First-principles data

Within rev-vdW-DF2, Hg2CaGe (Fm-3m) is found to have a volume of 23.2 Å³ per atom.
Within r2SCAN meta-GGA, Hf2V2C3N (R-3m, No. 166) is found to have a volume of 10.5 Å³ per atom.
Within r²SCAN+D3(BJ), ordered AlTe0.5Se0.25S0.25 (R3m, No. 160) is found to have a volume of 27.0 Å³ per atom.
Within GGA-PBEsol, CaRhIn2 (Cmcm, No. 63) is found to have a volume of 21.7 Å³ per atom.
Within rigid-ion Morse (force field), SrMg2Ti2O7 (Cm, No. 8) (remark: doubtful) is found to have a volume of 11.2 Å³ per atom.
Ni3S (C2/m, No. 12) was studied in MACE-MPA-0 (machine-learned potential), where its volume equals 12.0 Å³ per atom.
Within MACE-MPA-0 (machine-learned potential), Pd3Cu7 (C2/m) (+2.4% uniaxial strain along [001]) is found to have a volume of 13.2 Å³ per atom.
Within GGA-PBEsol, YZrPt6 (P4/mmm, No. 123) is found to have a volume of 16.4 Å³ per atom.
ordered Si0.5Ge0.5 (R3m, No. 160) was studied in GFN1-xTB (tight binding), where its volume equals 23.1 Å³ per atom.
Within PET-OMAD-S+D3(BJ) (machine-learned potential), C3H6N8 (P-1, No. 2) (pressure: 2 GPa) is found to have a volume of 7.5 Å³ per atom. Measurements on C3H6N8 (P-1) at ambient pressure find a volume of 8.57 Å³/atom (150 K, diffraction).
Within PET-OMat-S (machine-learned potential), NaBaCdP (P4/nmm, No. 129) is found to have a volume of 30.0 Å³ per atom.
Within TM, ordered Sr0.75Ca0.25O (Pm-3m, No. 221) is found to have a volume of 16.5 Å³ per atom.
Within PET-OMat-S (machine-learned potential), FePtSi (P63/mmc, No. 194) is found to have a volume of 13.5 Å³ per atom.
IrCo5Ni4 (P3m1) was studied in SevenNet-0 (machine-learned potential), where its volume equals 11.4 Å³ per atom.
Within GGA-PBEsol, URe2 (Fd-3m, No. 227) is found to have a volume of 17.7 Å³ per atom. Measurements on URe2 (P63/mmc) find a volume of 18.24 Å³/atom (diffraction).
Within PET-MAD-S 1.6 (machine-learned potential), TaNbRu3 (Cmmm) is found to have a volume of 15.7 Å³ per atom.
YBiO2Se (Cmcm, No. 63) (ε_biax = -1.2% in the (100) plane) was studied in PET-OMAD-S (machine-learned potential), where its volume equals 17.2 Å³ per atom.
Within r2SCAN meta-GGA, Hf2ReMn3 (R-3m, No. 166) is found to have a volume of 15.3 Å³ per atom.
VWZn (P3m1, No. 156) (ε_biax = +1% in the (11-20) plane) was studied in BEEF-vdW, where its volume equals 14.9 Å³ per atom.
Cu3AsSeS3 (Ama2, No. 40) was studied in GGA-PBEsol, where its volume equals 18.7 Å³ per atom.
C4H12Br4FeP (F-43m, No. 216) (pressure: 0.5 GPa) was studied in rVV10, where its volume equals 14.2 Å³ per atom.
Within r2SCAN meta-GGA, Pt6Ni5Si (Cmmm, No. 65) is found to have a volume of 13.1 Å³ per atom.
Within DFT-LDA, Ba2Ca2ZnCd (Amm2) (remark: doubtful: it relaxed to a cell whose proportions differ from the given one's by over 8%) is found to have a volume of 32.9 Å³ per atom.
K2TeCl4Br2 (I4/mmm) was studied in GGA-PBEsol, where its volume equals 30.2 Å³ per atom.
ScIn3S6 (R-3, No. 148) was studied in GGA-PBEsol, where its volume equals 21.6 Å³ per atom.
WPt4Cu3 (I4/mmm, No. 139) was studied in GGA-PBEsol, where its volume equals 13.8 Å³ per atom.
Within r2SCAN meta-GGA, Ru3Cu4Co (Amm2, No. 38) is found to have a volume of 12.3 Å³ per atom.
Within AM05, ordered HgSe0.8Te0.2 (R3m, No. 160) (ε_biax = +3% in the (0001) plane) is found to have a volume of 32.3 Å³ per atom.
Within SevenNet-0 (machine-learned potential), Ti6O (P-31c) (+1.2% biaxial strain in the (10-10) plane) is found to have a volume of 15.4 Å³ per atom. Experimentally, unstrained Ti6O (P-31c) has a volume of 15.49 Å³/atom (diffraction).
Within AM05, CaRuC (P4/nmm) (at 1.5 GPa) is found to have a volume of 18.0 Å³ per atom.
ordered Mg0.5Hg0.5S (Pmc21, No. 26) was studied in r2SCAN meta-GGA, where its volume equals 24.3 Å³ per atom.
Fe2NiPd (P4/mmm, No. 123) was studied in EAM (force field), where its volume equals 12.5 Å³ per atom.